DFT results

At the PBEsol level, orthorhombic Ti15Al6Bi2As in Fmmm shows a mean atomic volume of 16.5 Å³ per atom. According to PBEsol, Fe6In2N in P4/mmm has a mean atomic volume of 11.9 Å³ per atom. Measurements on Al2O3 (R-3c) at ambient pressure find a volume of 8.49 Å³/atom (298 K, diffraction). At the PET-MAD-S 1.6 (machine-learned potential) level, CaIrO3-type Al2O3 in Cmcm (external pressure of 3 GPa) shows a mean atomic volume of 8.1 Å³ per atom. At the MS-PBEl level, Zr3HfCN3 in P4/mmm shows a mean atomic volume of 12.2 Å³ per atom. According to rev-vdW-DF2, trigonal Rh2Ga2Sn in P-3m1 has a mean atomic volume of 17.3 Å³ per atom. According to LDA, monoclinic Si2H2Cl4 in P21/c has a mean atomic volume of 20.2 Å³ per atom. At the r2SCAN+SOC level, In7Pb5 in Pmm2 shows a mean atomic volume of 28.6 Å³ per atom. At the r2SCAN level, cubic AgBC4N4 in P-43m (uniaxial strain ∥ [001]: -0.8%) shows a mean atomic volume of 18.9 Å³ per atom. According to PBEsol, tetragonal GdCu2Ge2 in I4/mmm has a mean atomic volume of 16.5 Å³ per atom. At the PBEsol level, monoclinic Pt7In3 in C2/m (external pressure of 5 GPa) shows a mean atomic volume of 15.9 Å³ per atom. At the r2SCAN+D3(BJ)-ATM level, monoclinic CaMg5GaSn in C2/c shows a mean atomic volume of 23.9 Å³ per atom. At the r2SCAN level, Cd2SnGeP2As2 in C2 shows a mean atomic volume of 25.3 Å³ per atom. According to WC, cubic ordered Ba0.25Ca0.75O in Pm-3m has a mean atomic volume of 15.9 Å³ per atom. At the PBEsol level, monoclinic Sn4SbAs2 in C2 shows a mean atomic volume of 29.4 Å³ per atom. According to PET-MAD-S 1.6 (machine-learned potential), BaPb3 in R-3m (+1.5% uniaxial strain along [0001]) has a mean atomic volume of 34.6 Å³ per atom. According to PET-OMAD-S (machine-learned potential), trigonal Cu2HfP2 in P-3m1 (-1% equibiaxial strain in (0001)) has a mean atomic volume of 14.7 Å³ per atom. According to PBEsol, Fe2CoNi5 in Pmmm (-2.4% uniaxial strain along [001]) has a mean atomic volume of 10.5 Å³ per atom. At the r2SCAN level, trigonal In2Al4As5Bi in P3m1 shows a mean atomic volume of 26.1 Å³ per atom. At the SevenNet-0 (machine-learned potential) level, cubic Ta7Ir in Pm-3 shows a mean atomic volume of 18.1 Å³ per atom. According to r2SCAN, La3TiAl2O9 in P-3m1 (+1.5% biaxial strain in the (11-20) plane) has a mean atomic volume of 11.5 Å³ per atom. According to optB88-vdW, cubic MgPd2Ag in F-43m has a mean atomic volume of 16.4 Å³ per atom. According to HSE06, monoclinic Mn4Pd8MgInBi2 in C2/m has a mean atomic volume of 17.1 Å³ per atom. According to PBEsol, rhombohedral GaB4Sb3P2 in R3m has a mean atomic volume of 17.2 Å³ per atom. At the PET-OMat-S (machine-learned potential) level, tetragonal W2MnRu3 in P4/mmm (remark: not the ground state) shows a mean atomic volume of 14.3 Å³ per atom.